Simulation summary

Ce2O2Cl5 in Cmmm, orthorhombic, -2.25% biaxial strain in the (010) plane by MS0 => volume 26 Å3/atom
CH3Cl3Sn in Pnma, orthorhombic, at 6 GPa by HSE06+D3(BJ) => theoretical band-gap energy 4.9 eV
ScAlSi2 in P-3m1 by PET-OMat-S (machine-learned potential) => minimum optical phonon frequency ω_min at the Γ point (imaginary modes negative) 110.3 cm^-1
Ag2MgGeTe4 in P1, triclinic by PET-OMAD-S (machine-learned potential) => polycrystalline shear wave velocity 1.590 km/s, ΘD (elastic) 169.1 K
Al2Ti5CN2 in R-3m, rhombohedral by r2SCAN meta-GGA => a-axis lattice constant 3.017 Å, c-axis length 48.16 Å, mass density 4.375 g/cm^3, ⟨dNN⟩ 2.233 Å
Cu7Au in Fm-3m, cubic by GFN1-xTB (tight binding) => polycrystalline longitudinal sound velocity 3.439 km/s, polycrystalline shear wave velocity 1.482 km/s, ΘD (elastic) 204.4 K
MgS in F-43m by GGA-PBEsol => volume 23 Å3/atom; vs observed: MgS (Fm-3m): volume 17.61 Å³/atom (diffraction)
SnHgLi2SSe3 in Cm, monoclinic by rev-vdW-DF2 (remark: doubtful: it includes the strain energy of another functional's geometry) => ΔHf -0.7 eV per atom
CoAuCuBi3 in P-3m1, at 3 GPa by DFT-LDA => DOS near EF (about ±0.4 eV) 0.679 states/eV per atom
Sc2S2Te in Immm, orthorhombic by DD-RSH-CAM => theoretical lowest direct band-gap energy E_dir 2.344 eV
Ag5Hf in P4/mmm, tetragonal by r2SCAN meta-GGA (remark: doubtful: two programs disagree under PBEsol) => refractive index at a wavelength of 193 nm 0.997
Ni2Rh4WTa in P1, triclinic by r2SCAN meta-GGA => volume 14 Å3/atom
AgCu3 in I4/mmm, tetragonal by mBEEF => ΔHf 0.1 eV per atom
M'-LuTaO4 in P2/c, +1% biaxial strain in the (100) plane by r2SCAN meta-GGA => a-axis lattice constant 5.038 Å, unit cell dimension b 5.477 Å, c-axis length 5.304 Å, mass density 9.584 g/cm^3, ⟨dNN⟩ 1.975 Å, shortest Lu–X distance (X in the first shell) 2.247 Å; vs observed: LuTaO4 (M'-type fergusonite, P2/a, P2/c): a = 5.237, b = 5.424, c = 5.058 Å (ceramic, P2/a setting, powder XRD, on the paper's own axes); unstrained LuTaO4 (phase not stated): density 9.75 g/cm³
VSn2Al3Ca3O14 in P321, trigonal by BLYP => theoretical band-gap energy 1.8 eV
Zn3Mg2Se3Te2 in R3m, rhombohedral by TM => effective mass of electrons 0.13 m_0
Zn2PbSrCl8 in I-4, tetragonal, on the lattice of SrCaZn2Cl8 by DD-r2SCANH => theoretical band-gap energy 6.7 eV
C20H14MnS10 in P-1 by PBEsol+DMFT => theoretical band-gap energy 0.0 eV
SnIrMn2Sc3Ge2 in Amm2, orthorhombic by rMS-RPBEl => total magnetic moment per atom 0.7 Bohr magnetons per atom
FeZr2Hf4As2 in Amm2, orthorhombic, -3% uniaxial strain along [010], other dimensions held by r2SCAN meta-GGA => ⟨dNN⟩ 2.689 Å, shortest Zr–X distance (X in the first shell) 2.537 Å, longest Zr–neighbour distance in the first coordination sphere 2.537 Å
Ni7W in Fm-3m, cubic, +2.4% uniaxial strain along [111], other dimensions held by GGA-PBEsol => ⟨dNN⟩ 2.495 Å, shortest W–X distance (X in the first shell) 2.495 Å, longest W–neighbour distance in the first coordination sphere 2.535 Å
PbMn2F6 in P-31m by SevenNet-l3i5 (machine-learned potential) => elastic stiffness c44 28.88 GPa, polycrystalline Poisson's ratio ν (Hill average) 0.350, polycrystalline longitudinal sound velocity 4.285 km/s, polycrystalline shear wave velocity 2.058 km/s, ΘD (elastic) 272.4 K
PdY8 in P-62m, hexagonal, -2.4% biaxial strain in the (0001) plane by TASK => theoretical band-gap energy 0.0 eV
MnSbS2Br in C2/m, monoclinic by DFT-LDA => volume 21 Å3/atom; vs observed: volume 23.38 Å³/atom (diffraction)
TaGa2SbO8 in Cmmm, orthorhombic, at 9 GPa by HSE06 hybrid DFT => volume 10 Å3/atom
C20H17N3O3 in P1, at 0.5 GPa by rVV10 (remark: doubtful) => effective mass of electrons 4.31 m_0
Au3Zr5 in P4/mmm, tetragonal by HSE06 hybrid DFT => volume 21 Å3/atom
TaNi2Mo8 in C2/m by DFT-LDA => DOS near EF (about ±0.4 eV) 0.994 states/eV per atom
BaCo3Ni2 in P6/mmm by HSE06 hybrid DFT (remark: doubtful: the cell isn't fully relaxed) => theoretical band-gap energy 0.0 eV
ε-bismuth(III) oxide in Pccn, orthorhombic, -1.2% biaxial strain in the (001) plane by r2SCAN meta-GGA => a-axis lattice constant 5.024 Å, unit cell dimension b 12.54 Å, c-axis length 5.624 Å, mass density 8.735 g/cm^3, ⟨dNN⟩ 2.118 Å, shortest O–X distance (X in the first shell) 2.101 Å; vs observed: Bi2O3 (Pccn): a = 4.955, b = 12.73, c = 5.585 Å (293 K, diffraction, on the paper's own axes); unstrained Bi2O3 (α (bismite), P21/c): density 9.371 g/cm³ (298 K, X-ray density)
CuAu2Pd5 in I4/mmm, tetragonal, +0.75% uniaxial strain along [100] by EAM (force field) => volume 15 Å3/atom
Ag3K3SbAs in R3m, rhombohedral, at 6 GPa by GGA-PBEsol => photon energy at which the absorption coefficient reaches 10 μm⁻¹ 1.465 eV, R(589 nm) 49.71 %, refractive index at a wavelength of 589 nm 4.044, imaginary part of the refractive index at 589 nm 2.593, refractive index at a wavelength of 193 nm 1.193, imaginary part of the refractive index at 193 nm 1.217